DFT results

InGaAl2N4 (P-42m), +2% uniaxial strain along [100] by DFT-PBE → cell length c 4.560 angstrom, ρ_calc 5.005 g cm⁻³, average nearest-neighbor distance 1.964 angstrom, shortest Ga–neighbor distance in the first coordination shell 1.997 angstrom, distance from gallium to the furthest atom in its first coordination sphere 1.997 angstrom, mean ε_trans -0.686 %
Cd5HgS5Se (#156) by DFT-PBEsol → lattice parameter along the a axis 4.165 angstrom, cell length c 20.36 angstrom, ρ_calc 5.441 g cm⁻³, average nearest-neighbor distance 2.539 angstrom
HgAg6Cl8 (Fm-3m) by GFN1-xTB (tight binding) → compression modulus 52 GPa
ReO3-type WO3 by AM05 → V/N 13.8 Å3/atom [experiment: WO3 (P21/c): volume = 13.24 Å³/atom (diffraction)]
ScAs (#225), on the lattice of ScP by PET-OMAD-S (machine-learned potential) → polycrystalline shear modulus in the Voigt-Reuss-Hill approximation 60.68 GPa, E_VRH 156.9 GPa, elastic stiffness constant C11 305.1 GPa, elastic stiffness constant C12 36.85 GPa, elastic stiffness constant C44 33.37 GPa, VRH Poisson's ratio 0.293
CsLuC2O6 (C2/c), -1% uniaxial strain along [100] by HSE06@PBE → theoretical band gap 6.54 eV
ZrRuSi2 (#31) by PET-OMat-S (machine-learned potential) → V/N 15.3 Å3/atom
tetragonal BaTiO3 by HSEsol → theoretical band gap 3.27 eV [experiment: band gap = 3.3 eV (perovskite, approximate)]
CaSn3O4, 2D sheet, +1% biaxial strain in its plane by PBEsol+D3(BJ) (remark: doubtful) → ionization potential 4.93 eV
RbBiO2 (#166) by MACE-MPA-0 (machine-learned potential) → compression modulus 65 GPa
SrCo2Sn2O8 (#1) by PBE+U → magnetic moment per atom 0.61 Bohr magnetons per atom
GaBN2 (#187) by rev-vdW-DF2 → polycrystalline shear modulus in the Voigt-Reuss-Hill approximation 30.74 GPa, E_VRH 83.84 GPa, elastic stiffness constant C11 414.6 GPa, elastic stiffness constant C12 352.2 GPa, elastic stiffness constant C13 10.34 GPa
Co3Pd (P-3m1) by MEAM (force field) → lowest zone-centre optic mode frequency (negative when imaginary) 25.90 cm-1
WCr3O8 (#6), -1.5% biaxial strain in the (001) plane by MACE-MPA-0 (machine-learned potential) → V/N 11.3 Å3/atom
Cs2AgBiCl6 (Fm-3m), on the lattice of Cs2AgInCl6 by optB88-vdW → lowest zone-centre optic mode frequency (negative when imaginary) -40.43 cm-1
ordered Hg0.5Zn0.5S (#156), +2% biaxial strain in the (11-20) plane by DFT-PBEsol → ε⊥ (normal to the (11-20) plane) -2.020 %
hexagonal Ge2Bi2Te5 (P-3m1), -0.5% biaxial strain in the (0001) plane by DFT (LDA) → V/N 29.0 Å3/atom
RuCo (#6) by DFT-r2SCAN (remark: doubtful: it includes the strain energy of another functional's geometry) → ΔEf 0.23 eV/atom
Hf2TiVO8 (#10) by WC → largest single-site spin moment (m_max) 0.978 μ_B
CoCu3Al8 (#5), +1.5% biaxial strain in the (001) plane by DFT-PBEsol → lattice parameter along the a axis 7.680 angstrom, cell parameter along the b axis 6.060 angstrom, cell length c 7.574 angstrom, ρ_calc 4.497 g cm⁻³, average nearest-neighbor distance 2.453 angstrom, shortest Al–neighbor distance in the first coordination shell 2.450 angstrom
MgZnO2 (R-3m) by DFT-PBE (remark: doubtful: it includes the strain energy of another functional's geometry) → relative total energy (Cm phase taken as zero) 38.72 meV per atom
In2GaAs3 (Imm2) by DFT-PBEsol → ρ_calc 5.517 g cm⁻³, average nearest-neighbor distance 2.516 angstrom, lattice parameter along the a axis 4.198 angstrom, cell parameter along the b axis 12.61 angstrom, cell length c 5.959 angstrom, average As-site bond length (4 nearest neighbors) 2.577 angstrom
WP (#109), +3% uniaxial strain along [100], other dimensions held by DFT-PBE → D(E) averaged from about 0.2 eV below to about 0.2 eV above EF 0.536 states/eV per atom, mean carrier speed at the Fermi energy 4.763 10⁵ m/s
H4MnO2Br2 (#12), +2% uniaxial strain along [010] by DFT-r2SCAN (remark: not the ground state) → theoretical band gap 2.99 eV